First-principles data

At the DFT-r2SCAN level, Ag$_4$Al$_3$ in Immm, no. 71 shows an average volume per atom of 16 Å3/atom.
In experiments on PbTe (Fm-3m), the volume is 33.60 Å³/atom (diffraction). At the HSEsol level, rocksalt PbTe in Fm$\bar{3}$m, no. 225 (non-spin-polarized) shows an average volume per atom of 33 Å3/atom.
According to DFT-HSE06, HfMoN$_2$ in R$\bar{3}$m, no. 166 has an average volume per atom of 11 Å3/atom.
At the r²SCAN+rVV10 level, KBa$_2$O in Cmme, no. 67 (non-spin-polarized) shows an average volume per atom of 55 Å3/atom.
According to DFT-r2SCAN, Bi$_{15}$InNb$_{16}$O$_{64}$ in P1, no. 1 has an average volume per atom of 14 Å3/atom.
According to DFT-r2SCAN, Ca$_3$Ga$_2$P$_4$ in C2/c, no. 15 has an average volume per atom of 22 Å3/atom.
According to DFT-r2SCAN, RuTaO4 in Cmmm has an average volume per atom of 11 Å3/atom.
At the DFT-r2SCAN level, RuSi$_{15}$B$_8$P$_8$ in C2, no. 5 shows an average volume per atom of 15 Å3/atom.
When Gd2Si2O7 (P-1) is measured, the volume is 12.29 Å³/atom (diffraction). At the DFT-r2SCAN level, Gd$_2$Si$_2$O$_7$ in P2$_1$/c, no. 14 shows an average volume per atom of 12 Å3/atom.
According to DFT-r2SCAN, Mg(NO$_3$)$_2$ in Pa$\bar{3}$, no. 205 has an average volume per atom of 12 Å3/atom.
At the DFT-r2SCAN level, Sc$_{35}$AlSb$_{18}$P$_{18}$ in P3m1, no. 156 shows an average volume per atom of 22 Å3/atom.
According to r²SCAN+rVV10, Si$_2$Se in P2/c, no. 13 has an average volume per atom of 22 Å3/atom.